Crystal; Space group; System; Theory; Remark; Result; experimental value
tetradymite-type Sb2SeTe2; R-3m, No. 166; +0.8% equibiaxial strain in (0001); PBE+D3(BJ); -; volume 29.9 Å³/atom; unstrained Sb2SeTe2 (R-3m): volume = 30.32 Å³/atom (302 K, diffraction)
trigonal HgMg5S3Te3; P3m1, No. 156; -; r²SCAN; -; hole mass (harmonic mean over directions) 0.549 m_e; -
orthorhombic CeNO4; Cmcm, No. 63; -; GGA-PBE; -; formation energy -1.62 eV/atom; -
KInP2S7; C2; -; GGA-PBE; -; volume 27.4 Å³/atom; volume = 24.74 Å³/atom (diffraction)
trigonal C2GeTa; P3m1, No. 156; ordered, space group P3m1, 25% unlike pairs; MACE-MPA-0 (machine-learned potential); -; energy relative to the P63mc order -51.84 meV/atom; -
TeZn; -; -; GGA-PBEsol; -; volume 27.9 Å³/atom; volume = 28.08 Å³/atom (diffraction)
Mg2Cd2SeTe3; Cm; -1.6% uniaxial strain along [001]; PET-OMAD-S+D3(BJ) (machine-learned potential); -; volume 30.7 Å³/atom; -
hexagonal CdTe; -; +2% equibiaxial strain in (11-20); GGA-PBEsol; -; "lattice constant a 4.633 Å; lattice constant c 7.670 Å; density 5.704 g/cm³; mean distance to the nearest neighbour 2.824 Å; shortest distance from Te to its first shell of neighbours 2.824 Å; longest distance from Te to its first shell of neighbours 2.845 Å"; "unstrained CdTe (hexagonal, P63mc): a = 4.57, c = 7.47 Å; unstrained CdTe (wurtzite, P63mc): density = 5.9 g/cm³ (300 K)"
rhombohedral Bi2MnS4; R-3m, No. 166; -; TPSS; -; "hole mass (harmonic mean over directions) 0.485 m_e; largest spin moment on one atom 4.355 μB"; -
rhombohedral CoGe4Ni; R-3m, No. 166; -; SevenNet-l3i5 (machine-learned potential); -; lowest optical phonon at the zone centre (negative if imaginary) 50.58 cm⁻¹; -
SiO2; P6422; -2.4% biaxial strain in the (0001) plane; r²SCAN; -; volume 13.4 Å³/atom; unstrained SiO2 (P6222): volume = 13.23 Å³/atom (diffraction)
MoTe4W; -; two-dimensional structure, uniaxial strain εxx = +6%, x ∥ shortest lattice vector; vdW-DF-cx; -; ionization potential 5.02 eV; -
rhombohedral Mn2S3; R-3c, No. 167; -; GGA-PBE; not the ground state; volume 15.0 Å³/atom; -
monoclinic CNNbTa; Pm, No. 6; +3% strain along [100], no Poisson relaxation; r²SCAN; -; "mean distance to the nearest neighbour 2.049 Å; shortest distance from N to its first shell of neighbours 2.032 Å; longest distance from N to its first shell of neighbours 2.221 Å"; -
tetragonal CaO3Ti; -; -; PET-MAD-S 1.6 (machine-learned potential); -; volume 11.2 Å³/atom; volume = 11.76 Å³/atom (298 K, diffraction)
monoclinic Co2GeSi; P2_1, No. 4; uniaxial [010] strain of +0.5%; GGA-PBE; -; "lattice constant a 4.522 Å; lattice constant b 4.553 Å; lattice constant c 4.537 Å; density 7.772 g/cm³; mean distance to the nearest neighbour 2.341 Å; shortest distance from Si to its first shell of neighbours 2.321 Å"; -
trigonal AgAuSn2; P3m1, No. 156; -; SevenNet-l3i5 (machine-learned potential); -; "shear modulus (Hill average) 12.35 GPa; Young's modulus (Hill average) 34.76 GPa; elastic constant C11 75.21 GPa; elastic constant C12 60.13 GPa; elastic constant C13 51.50 GPa; elastic constant C33 86.98 GPa"; -
trigonal AlCu2GaO4; P-3m1, No. 164; -; GGA-PBEsol; -; volume 10.4 Å³/atom; -
W2Mo2S7Se; Pm; -2% uniaxial strain along [010]; GFN1-xTB (tight binding); -; "hole mass (harmonic mean over directions) 0.947 m_e; energy relative to the unstrained cell 3.914 meV/atom; uniaxial stress, positive in tension -3.640 GPa"; -
cubic Ag3Ta; Pm-3m, No. 221; uniaxial [111] strain of +3%; GGA-PBE; doubtful; energy relative to the unstrained cell 5.222 meV/atom; -
monoclinic Mg3O4Zn; C2/m, No. 12; +1.5% biaxial strain in (001), no Poisson relaxation; rigid-ion Morse (force field); -; lowest optical phonon at the zone centre (negative if imaginary) 152.2 cm⁻¹; -
Ba2TiSnO6; P4/mmm; +3% uniaxial strain along [110]; GGA-PBE; doubtful; hole mass (harmonic mean over directions) 1.184 m_e; -
trigonal Gd2O2Se; P-3m1, No. 164; uniaxial [0001] strain of +1.5%; HSE; -; magnetic moment 2.80 μB/atom; -
orthorhombic Co2Cu2Ni; Imm2, No. 44; +0.5% equibiaxial strain in (010); MACE-MPA-0 (machine-learned potential); -; "energy relative to the unstrained cell 0.422 meV/atom; mean in-plane stress, positive in tension 1.171 GPa"; -
monoclinic N7Ti4Zr3; C2/m, No. 12; -; r2SCAN+SOC; -; density of states within about 0.4 eV of the Fermi level 0.394 states/eV per atom; -
LiPtCu; Imma; -; GGA-PBEsol; without LO-TO splitting; highest zone-center phonon 350 cm-1; -
antiperovskite Sc3InN; Pm-3m; -3% biaxial strain in the (001) plane; GGA-PBE; without LO-TO splitting; highest zone-center phonon 536 cm-1; -
tetragonal AlLa2O6Sc; P4/mmm, No. 123; at 5 GPa; GGA-PBEsol; without LO-TO splitting; highest zone-center phonon 787 cm-1; -
orthorhombic AgAlCu; Imm2, No. 44; in the NiCuAl lattice; WC; -; computed band gap 0.00 eV; -
monoclinic MoNbSi8W2; P2/m, No. 10; +0.5% equibiaxial strain in (010); PET-OMAD-S (machine-learned potential); -; "energy relative to the unstrained cell 0.816 meV/atom; mean in-plane stress, positive in tension 1.996 GPa"; -
rhombohedral AlBiO3; R-3, No. 148; +2.4% biaxial strain in (0001), no Poisson relaxation; HSE06@PBE; -; computed band gap 4.07 eV; -
VCr3B3C; Amm2; -1.6% biaxial strain in the (001) plane; GGA-PBEsol; -; "density of states within about 0.2 eV of the Fermi level 0.639 states/eV per atom; energy relative to the unstrained cell 9.113 meV/atom; mean in-plane stress, positive in tension -10.91 GPa"; -